{"compound": "intermetallic Ti2CoCu", "space_group": "P4/mmm", "system": "biaxial ε∥ = -1%, (100) plane", "method": "EAM (force field)", "energy relative to the unstrained cell [meV/atom]": 0.286, "mean in-plane stress, positive in tension [GPa]": -0.275}
{"compound": "rock salt CdTe", "system": "lattice fixed to that of HgTe", "measured": "unstrained CdTe (F-43m): Debye temperature 158 K; unstrained CdTe (zincblende, F-43m): Poisson's ratio 0.41, longitudinal speed of sound 3.4 km/s (300 K), transverse speed of sound 1.7 km/s (300 K)", "method": "DFT-PBE", "elastic constant C44 [GPa]": 14.83, "Poisson's ratio (Hill average)": 0.320, "longitudinal speed of sound in a polycrystal [km/s]": 3.142, "transverse speed of sound in a polycrystal [km/s]": 1.615, "elastic Debye temperature [K]": 175.4}
{"compound": "H4SnN2F2", "space_group": "C2/m", "system": "+0.75% [001]/[010] shear strain", "method": "DFT (LDA)", "mean electron mass [m_e]": 0.39}
{"compound": "NaS", "space_group": "Pm-3m", "system": "at 6 GPa", "measured": "NaS (R-3m) at ambient pressure: volume 26.23 Å³/atom (diffraction)", "method": "DFT (r2SCAN)", "volume [Å³/atom]": 16.9}
{"compound": "ordered MoS1.5Te0.5", "space_group": "Imm2", "method": "MACE-MPA-0+D3(BJ) (machine-learned potential)", "remark": "without LO-TO splitting", "top optical phonon [cm-1]": 465}
{"compound": "intermetallic TiMo", "space_group": "Cmmm", "method": "DFT (LDA)", "density [g/cm³]": 7.968, "mean distance to the nearest neighbour [Å]": 2.606, "lattice constant a [Å]": 3.103, "lattice constant b [Å]": 4.612, "lattice constant c [Å]": 4.188, "shortest distance from Mo to another atom [Å]": 2.606}
{"compound": "magnesium cobalt oxide MgCoO2", "space_group": "Pmn21", "system": "biaxial ε∥ = -1%, (010) plane", "method": "DFT-PBEsol", "largest spin moment on one atom [μB]": 2.351, "energy relative to the unstrained cell [meV/atom]": 1.150, "mean in-plane stress, positive in tension [GPa]": -1.487}
{"compound": "wurtzite BeSe", "system": "biaxial ε∥ = -3%, (0001) plane", "measured": "unstrained BeSe (F-43m): band gap 4.2 eV", "method": "rVV10", "calculated band gap [eV]": 2.75}
{"compound": "KLaTi2O6", "space_group": "P4/mmm", "system": "P4/mmm order with 67% unlike pairs", "method": "DFT (r2SCAN)", "volume [Å³/atom]": 12.0}
{"compound": "Ti5SiN8", "space_group": "I-4", "system": "+2% uniaxial strain along [100], other dimensions held", "method": "DFT-PBE", "mean electron mass [m_e]": 1.36}
{"compound": "CdV2O6", "space_group": "Fm-3m", "method": "DFT (r2SCAN)", "remark": "doubtful: the gap is so narrow that the bands may be inverted", "mean electron mass [m_e]": 0.33}
{"compound": "2H-AlP", "system": "-1% strain applied along the [1-100] axis", "measured": "unstrained AlP (zincblende, F-43m): density 2.42 g/cm³ (298 K)", "method": "DFT-PBEsol", "lattice constant a [Å]": 3.836, "lattice constant c [Å]": 6.350, "density [g/cm³]": 2.363, "mean distance to the nearest neighbour [Å]": 2.358, "shortest distance from Al to its first shell of neighbours [Å]": 2.358, "longest distance from Al to its first shell of neighbours [Å]": 2.375}
{"compound": "lead mercury magnesium telluride Pb3HgMgTe5", "space_group": "R3m", "system": "under 4 GPa", "method": "DFT-PBE", "change in volume [%]": -7.805}
{"compound": "Mg3Zn3S5Se", "space_group": "P3m1", "method": "PET-OMAD-S (machine-learned potential)", "energy of formation [eV/atom]": -0.98}
{"compound": "AgAlSb4O12", "space_group": "P2/m", "method": "DFT (r2SCAN)", "remark": "doubtful: it includes the strain energy of another functional's geometry", "energy of formation [eV/atom]": -1.50}
{"compound": "intermetallic NbW", "space_group": "I41/amd", "method": "SevenNet-l3i5 (machine-learned potential)", "volume [Å³/atom]": 17.1}
{"compound": "CoAs6Te2", "space_group": "P-62m", "method": "DFT (LDA)", "remark": "without LO-TO splitting", "top optical phonon [cm-1]": 186}
{"compound": "zirconium tungsten silicide ZrWSi2", "space_group": "Pmmm", "system": "under 3 GPa", "method": "DFT (r2SCAN)", "density of states within about 0.2 eV of the Fermi level [states/eV per atom]": 0.510, "mean Fermi velocity [10⁵ m/s]": 5.856}
{"compound": "ordered AlP0.5As0.5", "space_group": "R3m", "method": "DFT (r2SCAN)", "energy of formation [eV/atom]": -0.68}
{"compound": "vanadium aluminum oxide VAlO3", "space_group": "R32", "method": "PBEsol+U", "remark": "doubtful: the cell isn't fully relaxed", "volume [Å³/atom]": 9.5}
{"compound": "NaAg2SbTe4", "space_group": "I-42m", "method": "DFT-PBEsol", "lattice constant a [Å]": 6.823, "lattice constant c [Å]": 11.72, "density [g/cm³]": 5.302, "mean distance to the nearest neighbour [Å]": 2.785}
{"compound": "intermetallic CoTi", "space_group": "Pm-3m", "method": "DFT-PBEsol", "volume [Å³/atom]": 12.7}
{"compound": "intermetallic EuRh6Pb6", "space_group": "Cmcm", "method": "PBE+U", "energy of formation [eV/atom]": -0.14}
{"compound": "chromium niobium sulfide CrNbS4", "system": "nanosheet", "method": "DFT-PBEsol", "remark": "not the ground state", "density of states within about 0.2 eV of the Fermi level [states/eV per atom]": 0.541, "spin polarisation near the Fermi level [%]": 37.24, "largest spin moment on one atom [μB]": 2.396}